DFT results

vdW-DF3-opt1 gives GaTlSTe (P3m1, no. 156) (under biaxial strain of +1% in the (0001) plane) a volume per atom of 29 A^3/atom.
GGA-PBEsol predicts that NbLiN2 (R-3m, no. 166) has a volume per atom of 12 A^3/atom.
GAM predicts that SnInTi4C2 (P-6m2, no. 187) has a volume per atom of 15 A^3/atom.
vdW-DF3-opt2 predicts that Cu5AuP (P4/mmm, no. 123) has a volume per atom of 13 A^3/atom.
GGA-PBEsol predicts that AgCaAs (P-6m2, no. 187) has a volume per atom of 22 A^3/atom. As measured, AgCaAs (P-62m) has a volume of 21.32 Å³/atom (diffraction).
SG4 predicts that Zn2Cd3Se5 (Imm2, no. 44) has a volume per atom of 26 A^3/atom.
r²SCAN gives Al4InSb2As3 (I-4m2, no. 119) a volume per atom of 26 A^3/atom.
PET-OMat-S (machine-learned potential) predicts that In2CoFe4 (R-3m, no. 166) (uniaxially strained by +1.5% along [0001]) has a volume per atom of 14 A^3/atom.
MEAM (force field) gives NiMn5 (Amm2, no. 38) (uniaxially strained by +1% along [010]) a volume per atom of 12 A^3/atom.
SevenNet-l3i5 (machine-learned potential) predicts that HgAg3Se2 (R32, no. 155) (remark: doubtful: it relaxed to a cell whose proportions differ from the given one's by over 8%) has a volume per atom of 23 A^3/atom.
PET-OMat-S (machine-learned potential) predicts that Zn6AgSc (Cmmm, no. 65) (P4/mmm atomic arrangement) has a volume per atom of 16 A^3/atom.
HSE06+D3 predicts that MoF6 (Im-3m, no. 229) (at p = 6 GPa) has a volume per atom of 15 A^3/atom. Experimentally, MoF6 (Pnma) at ambient pressure has a volume of 14.16 Å³/atom (diffraction).
HSE gives SnHg3Pb2S6 (P3m1, no. 156) a volume per atom of 23 A^3/atom.
HSE predicts that Zr3GeO8 (I-42m, no. 121) (at p = 4.5 GPa) has a volume per atom of 11 A^3/atom. In experiments on Zr3GeO8 (I-42m) at ambient pressure, the volume is 10.91 Å³/atom (diffraction).
PET-OMAD-S+D3(BJ) (machine-learned potential) predicts that In4Al3NAs6 (R3m) (+3% biaxial strain in the (0001) plane) has a volume per atom of 24 A^3/atom.
AM05 gives Ba4SbAsBr2 (I-4m2) a volume per atom of 40 A^3/atom.
SevenNet-0 (machine-learned potential) gives PdNb3O8 (Cm, no. 8) a volume per atom of 16 A^3/atom.
PET-MAD-S 1.6 (machine-learned potential) gives CrB-type NbB (under biaxial strain of +1.5% in the (001) plane) a volume per atom of 12 A^3/atom. Experimentally, unstrained NbB (Cmcm) has a volume of 11.39 Å³/atom (diffraction).
GGA-PBEsol gives Co2V2Se3S3 (Pm) a volume per atom of 15 A^3/atom.
HSE gives CuPt4Ni3 (P4/mmm, no. 123) (uniaxially strained by +2% along [001]) (remark: doubtful) a volume per atom of 14 A^3/atom.
GGA-PBEsol gives Ga2B2N3As (R3m, no. 160) a volume per atom of 11 A^3/atom.
GGA-PBEsol gives B4Al3NAs6 (R3m, no. 160) a volume per atom of 16 A^3/atom.
LDA predicts that β′-RuTa (under biaxial strain of +1% in the (100) plane) has a volume per atom of 15 A^3/atom. In experiments on unstrained RuTa (P4/mmm), the volume is 15.79 Å³/atom (diffraction).
r²SCAN+rVV10 predicts that CdO (Fm-3m) has a volume per atom of 13 A^3/atom. Experimentally, CdO (Fm-3m) has a volume of 12.94 Å³/atom (diffraction).